tetragonal Ni₅GaAl₂ intermetallic (space group I4/mmm, No. 139), (101) surface, spin polarization neglected / r2SCAN meta-GGA / surface energy: 2.0 J/m2
orthorhombic Ta₂Ni₃S₈ (tantalum nickel sulfide) (space group Pbam, No. 55) / r²SCAN+rVV10 / shear modulus: 34 GPa / Young's modulus: 80 GPa
tetragonal As₄CdGe₂Zn (space group I-4, No. 82) / r2SCAN meta-GGA / formation energy: -0.2 eV/atom
tetragonal Ba₃In₂O₆ (barium indium oxide) (space group I4/mmm, No. 139) / r2SCAN meta-GGA / binding energy of a hydrogen-like donor: 16.1 meV / orbital radius of a hydrogen-like donor: 20.1 Å / static permittivity that screens a point charge: 22.1
B2 AuCd / DFT (PBEsol) / calculated band gap: 0.0 eV
double perovskite BiLuO₆Sr₂ / G0W0 with spin-orbit coupling / calculated band gap: 3.8 eV
Mg5Ag4 (space group I4/mmm) / r2SCAN meta-GGA / density: 5.52 g/cm³ / energy above competing phases: 3 meV/atom / cohesive energy: 2.42 eV/atom / states at Fermi level: 0.27 per eV per atom
tetragonal O₁₆PoS₁₅Zn₃₂ (space group I-4, No. 82) / r²SCANh / volume: 15 Å³/atom
YZrO3 (space group C2), (001) surface / r2SCAN meta-GGA / surface energy: 1.2 J/m2
orthorhombic LuPd₂Ge (lutetium palladium germanide) (space group Pnma, No. 62) / r2SCAN meta-GGA / net magnetic moment: 0.0 μB/atom
orthorhombic InOF (indium oxide fluoride) (space group Fddd, No. 70) / HSE06 hybrid DFT / volume: 13 Å³/atom; vs measured: volume 12.48 Å³/atom (diffraction)
monoclinic Tb₂FeSi₂ (terbium iron silicide) (space group C2/m, No. 12) / r2SCAN meta-GGA / shear modulus: 65 GPa / Young's modulus: 157 GPa
rhombohedral Li₆UPd₁₂ intermetallic (space group R-3, No. 148) / r2SCAN meta-GGA (remark: the magnetic order is undecided) / net magnetic moment: 0.0 μB/atom
YCoGe (space group Pnma) / r2SCAN meta-GGA / formation energy: -0.6 eV/atom
rhombohedral InSbTe₃ (space group R3m, No. 160) / r²SCAN+rVV10 / bulk modulus: 30 GPa
CuAu-ordered InAlAs2 (space group P-4m2) / HSE06 with spin-orbit coupling where it matters, averaged at 300 K, over all directions / mean hole mass in HSE06: 0.38 mₑ
(331)-oriented rock-salt gallium mononitride surface (space group Fm-3m, No. 225) / r2SCAN meta-GGA / surface energy: 1.2 J/m2
tetragonal Cu₄ZrTe₄ (copper zirconium telluride) (space group I-42m, No. 121) / r2SCAN meta-GGA / net magnetic moment: 0.0 μB/atom
tetragonal ordered Hg₀.₅Cd₀.₅O (space group I-42d, No. 122) / r2SCAN meta-GGA / calculated band gap: 0.0 eV
trigonal GeTe₂ (germanium ditelluride) (space group P-3m1, No. 164), (01-11) surface / r²SCAN+rVV10 / work function: 5.3 eV
triclinic Gd₃AuO₆ (gadolinium gold oxide) (space group P-1, No. 2) / r2SCAN meta-GGA / net magnetic moment: 0.0 μB/atom
(0001)-oriented trigonal Br₂SSr₂ surface (space group P-3m1, No. 164) / r²SCAN+rVV10 / ionization energy: 7.5 eV
orthorhombic Hf₃PdN (hafnium palladium nitride) (space group Cmcm, No. 63) / r2SCAN meta-GGA / volume: 16 Å³/atom
BaLaCuSe3 (space group Pnma) / DD-r²SCANH with spin-orbit coupling / calculated band gap: 2.2 eV